Calculated properties

Compound & Symmetry & System & Theory & Remark & Calculated band gap [eV] & experimental value \\
\hline
Ag2Cu3NiSn2 & Pm & +3% uniaxial strain along [001] & DFT (PBEsol) & - & 0.00 & - \\
Co2C & Pnnm & - & DFT-LDA & - & 0.00 & - \\
Ge2InGaSe5 & P3m1 & - & rev-vdW-DF2 & - & 0.00 & - \\
Sr2NF & R-3m & - & DFT (PBE) & - & 1.47 & - \\
CdHgZn2S4 & Cm & - & PBE0@PBE & - & 2.54 & - \\
HYO2 & Pmn21 & - & HSE06@PBE & - & 6.42 & - \\
ordered WS0.5Se0.5Te & P3m1 & +3% biaxial strain in the (0001) plane & r2SCAN+D3(BJ) & doubtful: the gap is so narrow that the bands may be crossed or inverted & 0.12 & - \\
tetragonal germanium(IV) oxide & - & +1.5% uniaxial strain along [001] & GW (G0W0@PBEsol) & - & 3.46 & unstrained GeO2 (rutile, P42/mnm): band gap 4.68 eV (10 K, optical absorption) \\
c-boron nitride & - & +1.5% biaxial strain in the (111) plane & B3LYP & - & 6.47 & unstrained BN (cubic, F-43m): band gap 6.4 eV \\
MnFe2Pd2Ni7 & Pmm2 & +0.8% uniaxial strain along [010] & DFT (PBE) & - & 0.00 & - \\
TaPt2Te6 & C2/m & - & rev-vdW-DF2 & - & 0.00 & - \\
KLaZr2O6 & I-42m & -2.4% biaxial strain in the (001) plane & r2SCAN+rVV10 & - & 4.37 & - \\